Simulation summary

Formula, Symmetry, Case, Functional, Result, experimental value
MgFeGa, Cmcm, -, r²SCAN, V/N 15.5 Å³ per atom, -
CrP2N5, Pbam, -, r2SCAN+rVV10, V/N 10.1 Å³ per atom, -
BaMgB₈, P4mm, -, r²SCAN, modulus of rigidity (G) 131 GPa; tensile modulus 301 GPa, -
SiP₂O₇, P6₃/m, -, HSE, E (HSE06) 174 GPa; G_HSE06 74 GPa; Heyd–Scuseria–Ernzerhof (HSE06) bulk modulus B 91 GPa; specific stiffness (E/ρ) 60.9 GPa cm³/g, -
CaMnO3, Pnma, -, SCAN, formation energy from the elements -2.69 eV atom⁻¹, formation enthalpy = -2.566 eV/atom (powder)
MoO2I2, C2/c, -, r2SCAN+D4, magnetization M 0.00 μB/atom, -
IrSi₂, Fm3̄m, -, r²SCAN, V/N 15.2 Å³ per atom, -
CuO, C2/c, -, r2SCAN+U, V/N 9.7 Å³ per atom, CuO (Cc): volume = 10.16 Å³/atom (diffraction)
MnBe, Pm3̄m, (310)-oriented surface, r²SCAN, surface energy 2.46 J m⁻², -
Mn2ZrS4, P4122, -, r2SCAN+rVV10, formation energy from the elements -1.39 eV atom⁻¹, -
MnFeAl, P4/mmm, -, r²SCAN, theoretical bandgap energy 0.00 eV, -
RaRuO4, I41/amd, -, HSE, theoretical direct band gap 2.36 eV, -